DFT results

GeTi3C3Sn (space group #38)
functional: DFT-HSE06
volume: 16.0 Å³/atom

ordered W0.5Mo0.5S0.5Se1.5 (space group #156)
functional: HSE06+D3(BJ)
volume: 18.3 Å³/atom

NiCu2Sn4 (space group #12), +1% uniaxial strain along [001]
functional: PET-OMat-S (machine-learned potential)
volume: 19.5 Å³/atom

IrPd3Cu4 (space group #123)
functional: DFT-PBEsol
volume: 13.0 Å³/atom

BaPdZn2 (space group #166), +3.6% biaxial strain in the (0001) plane
functional: DFT-HSE06
volume: 26.1 Å³/atom

InAsS (space group #11), +0.8% uniaxial strain along [100]
functional: DFT-HSE06
volume: 23.0 Å³/atom

TiGeO4 (space group #119), -1.2% biaxial strain in the (110) plane
functional: SG4
volume: 10.9 Å³/atom

NO2 (nitrogen dioxide) (space group #204), at 4 GPa
functional: rVV10
volume: 10.9 Å³/atom
experiment: NO2 (Im-3) at ambient pressure: volume = 12.94 Å³/atom (100 K, diffraction)

ordered Hf2.5Ti0.5Sn (space group #139)
functional: PET-OMat-S (machine-learned potential)
volume: 21.2 Å³/atom

KAgC2 (space group #123), -1.5% biaxial strain in the (110) plane
functional: DFT-r2SCAN
volume: 23.3 Å³/atom

PtPdSi (space group #216)
functional: DFT-PBEsol
volume: 15.1 Å³/atom

Ca4HgO5 (space group #87)
functional: DFT-r2SCAN
volume: 13.9 Å³/atom

ordered Cd0.75Zn0.25S0.25Te0.75 (space group #160)
functional: r²SCAN+D4
volume: 30.6 Å³/atom

Hf2Zr3MoN6 (space group #189)
functional: SevenNet-l3i5 (machine-learned potential)
volume: 11.8 Å³/atom

ScTiMn4 (space group #216), -3% biaxial strain in the (111) plane
functional: DFT-PBEsol
volume: 12.5 Å³/atom

AlN (space group P42/mnm), -2% biaxial strain in the (110) plane
functional: DFT-PBEsol
volume: 10.6 Å³/atom
experiment: unstrained AlN (P63mc): volume = 10.43 Å³/atom (diffraction)

Co3Zn (space group P4/mmm)
functional: rev-vdW-DF2
volume: 11.2 Å³/atom

NbW3 (space group #123)
functional: DFT-PBEsol
volume: 16.0 Å³/atom

AlNbMo4 (space group #164)
functional: HSEsol
volume: 15.4 Å³/atom

B2AsSb (space group R3m), +1.6% biaxial strain in the (0001) plane
functional: WC
volume: 16.6 Å³/atom

AuCu (space group I41/amd)
functional: EAM (force field)
volume: 14.1 Å³/atom
experiment: AuCu (P4/mmm): volume = 14.39 Å³/atom (diffraction)

In2Se (indium(I) selenide) (space group #164)
functional: vdW-DF-cx
volume: 27.7 Å³/atom

Mg6ZnS2Se5 (space group #160)
functional: PET-OMAD-S (machine-learned potential)
volume: 24.5 Å³/atom

argutite (germanium dioxide), -0.75% biaxial strain in the (110) plane
functional: optB88-vdW
volume: 9.8 Å³/atom
experiment: unstrained GeO2 (P42/mnm): volume = 9.22 Å³/atom (diffraction)

CsLiH2 (space group R3m)
functional: DFT-HSE06
volume: 19.1 Å³/atom

Ba2SrTe3 (space group #164)
functional: optB88-vdW
volume: 41.2 Å³/atom

MgY2Li (space group #99)
functional: DFT-PBEsol
volume: 25.9 Å³/atom

LaNi4Al (space group #65)
functional: DFT-HSE06
volume: 14.6 Å³/atom

AuIn (space group #221)
functional: MACE-MPA-0 (machine-learned potential)
volume: 21.2 Å³/atom

SnGe7Si4 (space group #1)
functional: DFT-PBEsol
remark: doubtful: it relaxed to a cell whose proportions differ from the given one's by over 8%
volume: 22.6 Å³/atom

AuPd2In3 (space group #123)
functional: DFT-r2SCAN
volume: 18.3 Å³/atom

ordered Hf0.25Zr0.75S0.25Te1.75 (space group #156)
functional: r²SCAN+rVV10
volume: 29.9 Å³/atom